First-principles data

Ca5S4Se [I4/mmm]
functional: HSE06
calculated smallest direct gap: 3.333 eV

Sr2PtO4 [Cmmm]
functional: LDA
remark: doubtful
mean high-frequency relative permittivity: 4.370
n_avg (long-wavelength limit, mean over directions): 2.090

NiAs2 [C2/c]
functional: PBEsol
mean atomic volume: 17.1 Å³ per atom
experiment: NiAs2 (Pnnm): volume 16.29 Å³/atom (diffraction)

TiCuZnIn [F-43m]
functional: HSE06
bulk modulus K: 110 GPa

SrAlSiO4F [C2/c]
functional: PBEsol
G_Hill: 61.15 GPa
Hill-averaged Young's modulus: 158.9 GPa
highest phonon frequency at q = 0 for the cell used in the calculation: 921.7 cm-1
Voigt-Reuss-Hill Poisson ratio ν_VRH: 0.300
speed of sound (longitudinal, polycrystalline): 7.223 km/s
transverse acoustic velocity vT in polycrystalline form: 3.863 km/s

YCrSi [P4/nmm]
functional: PBEsol
remark: not the ground state; doubtful
DOS near EF (about ±0.2 eV): 1.179 states/eV per atom

MnBeZn2O4 [I-42m], on the lattice of MgBeZn2O4
functional: PBE0
largest on-site spin moment: 4.220 Bohr magnetons

Bi2In2S5O [P1], -0.75% biaxial strain in the (010) plane
functional: r2SCAN
calculated smallest direct gap: 1.999 eV

ordered ZnGa0.5Al0.5 [C2/m], at 8 GPa
functional: MACE-MPA-0 (machine-learned potential)
remark: without LO-TO splitting
maximum zone-center phonon frequency (no LO-TO splitting): 287 cm-1

Hg5S2Se3 [R3m]
functional: PET-OMat-S+D3(BJ) (machine-learned potential)
remark: without LO-TO splitting
maximum zone-center phonon frequency (no LO-TO splitting): 263 cm-1

HfPtCu2 [P4/mmm]
functional: HSE06
DOS near EF (about ±0.2 eV): 0.738 states/eV per atom
mean Fermi speed: 3.951 10⁵ m/s
G_Hill: 28.38 GPa
Hill-averaged Young's modulus: 80.11 GPa
C11: 206.0 GPa
C12: 173.2 GPa

MnFe2Si [Fm-3m], -0.75% uniaxial strain along [001]
functional: PBEsol
density: 7.693 g cm⁻³
mean distance to the closest neighbouring atom: 2.390 Å
shortest bond length from Si to its first coordination sphere: 2.390 Å
first-shell Si bond distance (max.): 2.390 Å
mean ε_trans: 0.361 %

LuInC3N6 [R3c]
functional: PBEsol
static dielectric constant κ: 9.3

MgMo2Rh3 [P4/mmm]
functional: r2SCAN
mean atomic volume: 14.6 Å³ per atom

MnCo3Ga2 [P2/m]
functional: r2SCAN
mean atomic volume: 11.7 Å³ per atom

W3V [Fm-3m]
functional: HSE06
calculated VBM–CBM gap: 0.00 eV

NiCuAl2 [I-4m2]
functional: HSE06
mean atomic volume: 12.6 Å³ per atom

MnSbO2I [P21/m]
functional: HSE06
remark: not the ground state
transverse acoustic velocity vT in polycrystalline form: 1.763 km/s
ΘD (elastic): 209.4 K

Zr4CoNi [I422]
functional: LAK
remark: doubtful: it includes the strain energy of another functional's geometry
mixing energy relative to Zr2Co and Zr2Ni in the I4/mcm structure: 12.45 meV per atom

chalcostibite CuSbS2, -1.5% uniaxial strain along [100]
functional: PET-MAD-S 1.6 (machine-learned potential)
mean atomic volume: 20.7 Å³ per atom
experiment: unstrained CuSbS2 (Pnma): volume 20.70 Å³/atom (diffraction)

Fe3Ge [Pm-3m], +0.8% biaxial strain in the (001) plane
functional: HSE06
remark: without LO-TO splitting
maximum zone-center phonon frequency (no LO-TO splitting): 295 cm-1

half-Heusler ZrRhBi, +2% biaxial strain in the (001) plane, other dimensions held
functional: LDA
calculated smallest direct gap: 0.658 eV

FrGaO2 [I-42d]
functional: PBEsol
ΘD (elastic): 254.2 K

Ca2Au3Ga [Pmm2], on the lattice of Ba2Au3Ga
functional: HSE06
remark: without LO-TO splitting
maximum zone-center phonon frequency (no LO-TO splitting): 164 cm-1